Simulation summary

Within DFT-r2SCAN, Hf3PdPt2Zn2Al (Amm2) is found to have an atomic volume of 17.1 Å³ per atom.

Within DFT-r2SCAN, Cu3Au8 (C2/m) is found to have an atomic volume of 16.0 Å³ per atom.

Pt2GaSi (P21/m) was studied in DFT-r2SCAN, where its atomic volume equals 15.5 Å³ per atom.

Ba2YbAg5S6 (C2/m) was studied in DFT-r2SCAN, where its atomic volume equals 23.1 Å³ per atom.

Ti2MoTc3 (P4/mmm) was studied in DFT-r2SCAN, where its atomic volume equals 14.8 Å³ per atom.

Within r²SCAN+rVV10, ordered Rb0.25K0.75ZnCl3 (R32) is found to have an atomic volume of 34.5 Å³ per atom.

Y2CoGe (Amm2) was studied in DFT-r2SCAN, where its atomic volume equals 22.1 Å³ per atom.

Within r²SCAN+rVV10, Rb3LaU2Te6 (C2/m) is found to have an atomic volume of 39.5 Å³ per atom.

Within DFT-r2SCAN, IrBe5 (F-43m) is found to have an atomic volume of 8.7 Å³ per atom.

Ca2MnWN4 (Pmn21) was studied in DFT-r2SCAN, where its atomic volume equals 15.3 Å³ per atom.

Within DFT-r2SCAN, La2Ir3PdGe4 (P-4m2) is found to have an atomic volume of 18.9 Å³ per atom.

CsDyMgCl6 (P312) was studied in r²SCAN+rVV10, where its atomic volume equals 32.9 Å³ per atom.

Within r²SCAN+rVV10, La4P2SeCl (P2/m) is found to have an atomic volume of 27.4 Å³ per atom.

In experiments on C11H8BrN3O (P-1), the volume is 10.68 Å³/atom (120 K, diffraction). C11H8BrN3O (P-1) was studied in r²SCAN+rVV10, where its atomic volume equals 10.3 Å³ per atom.

Na2YIO6 (P21/c) was studied in DFT-r2SCAN, where its atomic volume equals 12.6 Å³ per atom.

Ba5GaRh2O11 (Pnma) was studied in DFT-r2SCAN, where its atomic volume equals 16.0 Å³ per atom.